Computed values

PBEsol predicts that As2In3N (space group Imm2, #44) has an average volume per atom of 23.2 Å³/atom. OFR2 predicts that AuCo2Sn4 (space group R-3m, #166) (remark: doubtful: it includes the strain energy of another functional's geometry) has an E_form of -0.11 eV/atom. PET-OMAD-S (machine-learned potential) predicts that HgS2Te3Zn4 (space group Cm, #8) (remark: without LO-TO splitting) has a highest Γ-point phonon frequency of 312 cm^-1. HSE06+D3(BJ) gives C14H16N2Se6 (space group P-1, #2) (P = 4 GPa) a calculated minimum direct energy gap of 1.611 eV. PBEsol gives GePbPt2Sr (space group P4/nmm, #129) an E_form of -0.66 eV/atom. rev-vdW-DF2 predicts that AgC4N3 (space group Ima2) (-0.8% biaxial strain in the (010) plane) has a calculated E_gap of 3.32 eV. r2SCAN gives GeSnSr2Zn2 (space group P-6m2, #187) a compression modulus of 47 GPa. MACE-MPA-0 (machine-learned potential) predicts that Cd8SeTe7 (space group Pmm2) (remark: without LO-TO splitting) has a highest Γ-point phonon frequency of 163 cm^-1. r2SCAN predicts that C2PtTb (space group Amm2, #38) has a net magnetic moment μ of 1.48 μ_B/atom. PET-MAD-S 1.6 (machine-learned potential) predicts that B4Cr3 (space group Immm, #71) (uniaxial strain ε = -1.6% along [001]) has an average volume per atom of 7.7 Å³/atom. In the lab, unstrained B4Cr3 (Immm) shows a volume of 8.20 Å³/atom (diffraction). PBEsol+DMFT gives Fe5Sn (space group P-3m1, #164) ((0001) plane strained biaxially by -3%) a calculated E_gap of 0.00 eV. MACE-MPA-0 (machine-learned potential) predicts that Mg2AlBiO6 (space group R3) (-0.8% biaxial strain in the (0001) plane) has an average volume per atom of 11.0 Å³/atom. rVV10 gives C16H22Br6F2Sb2Sn (space group P-1, #2) an average volume per atom of 14.0 Å³/atom. GFN1-xTB (tight binding) predicts that BC8 C has a calculated E_gap of 2.82 eV. Experimentally, C (diamond, Fd-3m) has a band gap of 5.4 eV (0 K). HSE06@PBE gives AgTlGeF6 (space group F-43m) (on the lattice of NaTlGeF6) a calculated E_gap of 4.91 eV. vdW-DF-C09 predicts that AlCo2Ni (space group Fm-3m, #225) (uniaxial strain ε = +1.6% along [111]) has a net magnetic moment μ of 0.56 μ_B/atom. r2SCAN gives Lu2Mg2O5 (space group P63/mmc, #194) an average volume per atom of 13.6 Å³/atom. r2SCAN gives Au5Zn3 (space group P4/mmm, #123) an average volume per atom of 16.1 Å³/atom. HSE06+D3 gives C4H16B5NO11 (space group P1, #1) ((001) plane strained biaxially by -0.75%) an average volume per atom of 9.1 Å³/atom. As measured, unstrained C4H16B5NO11 (P1) has a volume of 9.50 Å³/atom (120 K, diffraction). PET-OMat-S (machine-learned potential) predicts that K2MgSSe3Zr (space group C2/m, #12) (C2/m site ordering, fraction of unlike pairs = 50%) has an average volume per atom of 26.1 Å³/atom. HSE06 gives NaCuCdS2 (space group P3m1) (at 6 GPa) (remark: doubtful) a mh* (harmonic average over directions) of 0.425 m0. rVV10 gives C12H10S2 (space group P21/c, #14) a calculated minimum direct energy gap of 2.034 eV. PBEsol predicts that AgAlCo2Cu4 (space group Pmm2, #25) has an average volume per atom of 12.0 Å³/atom. PBEsol+D3 predicts that beta-tridymite SiO2 (space group P63/mmc) (+0.75% shear strain between [11-20] and [0001]) has an electron effective mass m* of 2.32 m0. Measurements on SiO2 (amorphous) find an electron mass of 0.5 m_e (film, tunnelling effective mass, thermally grown thin oxide, Fowler-Nordheim tunnelling).